Calculated properties

At the PBEsol level, ordered NiGe0.25Si0.75 (space group Pm) shows a density of states within about 0.2 eV of the Fermi level of 0.274 states/eV per atom.
According to r²SCAN, MnP-type FeP (space group Pnma) has a largest spin moment on one atom of 1.125 μB. Experimentally, FeP (Pnma) has an ordered moment of 0.4 μB (for Fe, roughly, by neutron diffraction).
According to r²SCAN, Ba3Co2Ge4O14 (space group C2) has a calculated gap between filled and empty bands at the mesh's k-points, which can be wider than the band gap (0 if under 0.1 eV) of 0.62 eV.
At the PBE level, NaBiF4 (space group R-3m) (remark: without LO-TO splitting) shows a highest zone-center phonon of 414 cm⁻¹.
At the r²SCAN level, a 2D sheet of WSTe (remark: doubtful) shows an electron affinity of 3.7 eV.
According to PBEsol, TaN (space group P6_3/mmc) (remark: doubtful: it includes the strain energy of another functional's geometry) has a formation energy of -1.1 eV per atom. When TaN (phase not stated) is measured, the formation enthalpy is -58.2 kcal/mol (298 K).
At the PET-OMat-S (machine-learned potential) level, NiAs-type NiS (+0.75% uniaxial strain along [1-100]) shows a volume of 13 Å³ per atom. Experimentally, unstrained NiS (P63/mmc) has a volume of 13.71 Å³/atom (300 K, diffraction).
According to LDA, WMoS2Se2 (space group P3m1) (-3% biaxial strain in the (0001) plane) has an energy relative to the unstrained cell of 30.09 meV/atom and a mean in-plane stress, positive in tension of -9.360 GPa.
At the HSE06 level, ordered Cd0.5Mg0.5SnO3 (space group R3) (+2.4% biaxial strain in the (11-20) plane, other dimensions held) (remark: doubtful: it includes the strain energy of another functional's geometry) shows an energy relative to the unstrained cell of 32.68 meV/atom.
According to LAK, tetragonal WSi2 (space group I4/mmm) has a density of states within about 0.2 eV of the Fermi level of 0.065 states/eV per atom.
According to r²SCAN, TlFeHf2F11 (space group C2/m) has a largest spin moment on one atom of 3.740 μB.
According to PBEsol, ordered InP0.25As0.5Sb0.25 (space group Pmm2) has a volume of 29 Å³ per atom.
According to PBE, Ca2NbSnO6 (space group Pmm2) has a density of states within about 0.2 eV of the Fermi level of 0.240 states/eV per atom.
At the PBEsol level, ordered KCl0.5Br0.5 (space group R-3m) (-3% biaxial strain in the (0001) plane) shows a mean in-plane stress, positive in tension of -0.784 GPa.
According to PBEsol, CaMnC2O6 (space group R-3) has a formation energy of -1.9 eV per atom.
According to SevenNet-l3i5 (machine-learned potential), ZrTa3Si8 (space group Cm) has a formation energy of -0.5 eV per atom.
At the r²SCAN level, SrTiO3 (space group Amm2) (+3% uniaxial strain along [001]) shows a volume of 12 Å³ per atom. Experiment gives unstrained SrTiO3 (Pm-3m) a volume of 11.85 Å³/atom (diffraction).
According to r²SCAN, InGa2BN4 (space group P3m1) has a calculated smallest direct gap of 1.264 eV.
According to PBE, GaAlAsSb (space group P3m1) (-1% biaxial strain in the (0001) plane) has an energy relative to the unstrained cell of 2.128 meV/atom and a mean in-plane stress, positive in tension of -1.234 GPa.
At the HSE06 level, Ga8Te2Se5S (space group Pm) shows a calculated band gap of 1.4 eV.
At the PW91 level, PtNi3Si8 (space group P4/mmm) (remark: doubtful: it includes the strain energy of another functional's geometry) shows a formation energy of -0.3 eV per atom.
According to LDA, In2AlAsSb2 (space group Imm2) (-4.5% biaxial strain in the (001) plane) has a lowest optical phonon at the zone centre (negative if imaginary) of 30.93 cm⁻¹.
According to PET-MAD-S 1.6 (machine-learned potential), ordered In0.5Ga0.5N (space group P4/mmm) has a bulk modulus of 215 GPa.
At the PBE level, ordered In0.5Ga0.5Te (space group I222) (+1.5% uniaxial strain along [100]) shows a volume of 31 Å³ per atom.
According to PBE, TiWO5 (space group Amm2) (+4.5% uniaxial strain along [001], other dimensions held) has an energy relative to the unstrained cell of 18.76 meV/atom and a uniaxial stress, positive in tension of 9.105 GPa.
According to PBE, CaCuP (space group P6_3/mmc) has a density of 3.984 g/cm³, a mean distance to the nearest neighbour of 2.576 Å, a lattice constant a of 4.042 Å, a lattice constant c of 7.931 Å and a mean distance from the Ca site to its 12 nearest neighbours of 3.062 Å. In the lab, it shows a = 4.055 Å (X-ray diffraction).
At the LDA level, PdLiAl4 (space group R-3m) (at 7.5 GPa) shows a density of states within about 0.2 eV of the Fermi level of 0.350 states/eV per atom.
According to vdW-DF, Hg3S2Se (space group P3m1) (at 3 GPa) has a volume of 27 Å³ per atom.
At the PBE level, CsCl-type RbCl (+1% biaxial strain in the (110) plane, other dimensions held) shows an electron effective mass of 0.37 electron masses. Measurements on unstrained RbCl (phase not stated) find an electron mass of 1.03 m_e (polaron mass, at 5 K or lower, cyclotron resonance).
According to SevenNet-0 (machine-learned potential), Ge3As4 (space group P6_3) (remark: without LO-TO splitting) has a highest zone-center phonon of 250 cm⁻¹.
At the r²SCAN level, IrMoO5 (space group Amm2) (+1.2% biaxial strain in the (001) plane) shows a lattice constant a of 3.808 Å, a lattice constant b of 3.969 Å, a lattice constant c of 12.33 Å, a density of 6.564 g/cm³, a mean distance to the nearest neighbour of 1.900 Å and a shortest distance from Ir to its first shell of neighbours of 1.904 Å.
At the PBE+D3(BJ) level, CdCl2 (space group Ibam) shows a calculated smallest direct gap of 3.097 eV. Experimentally, CdCl2 (R-3m) has a band gap of 6.4 eV (single crystal, near-normal-incidence reflectance).